vdW-DF-cx predicts that a sheet of TiSe2 (-1.5% biaxial strain in its plane) has a density of states within about 0.2 eV of the Fermi level of 0.292 states/eV per atom, an energy relative to the unstrained cell of 3.881 meV/atom and a mean in-plane stress, positive in tension of -1.162 N/m.
r²SCAN predicts that orthorhombic lead titanium oxide (Imma, #74) (remark: doubtful) has a mean electron effective mass of 0.73 electron masses.
SevenNet-l3i5 (machine-learned potential) gives hexagonal Ti$_{6}$VSiC$_{4}$ (P-6m2, #187) (+1% biaxial strain in the (10-10) plane) a volume of 12 Å³ per atom.
r²SCAN predicts that monoclinic MoNb$_{2}$N$_{3}$ (C2/m, #12) has a density of 8.401 g/cm³, a mean distance to the nearest neighbour of 2.152 Å, a lattice constant a of 14.04 Å, a lattice constant b of 3.017 Å, a lattice constant c of 6.284 Å and a β of the conventional cell of 105.9 °.
PBE+D3 gives trigonal GeSSe (P3m1, #156) (+1% uniaxial strain along [1-100]) a volume of 22 Å³ per atom.
PBEsol gives Ga3N2P (P3m1) a density of states within about 0.2 eV of the Fermi level of 0.069 states/eV per atom, a Drude plasma energy (in the basal plane) of 2.258 eV, a resistivity times mean free path, ρλ (mean over directions) of 67.23 10⁻¹⁶ Ω m² and a resistivity times mean free path, ρλ (in the basal plane) of 55.01 10⁻¹⁶ Ω m².
PBE+D3 gives tetragonal MgZnO$_{2}$ (I-42d, #122) (+0.5% biaxial strain in the (100) plane) a theoretical band gap of 2.0 eV. Experiment gives MgZnO2 (alloy, P63mc) a band gap of 4.5 eV (film).
r²SCAN gives trigonal Ga$_{2}$S$_{2}$Se (P-3m1, #164) a theoretical band gap of 0.0 eV.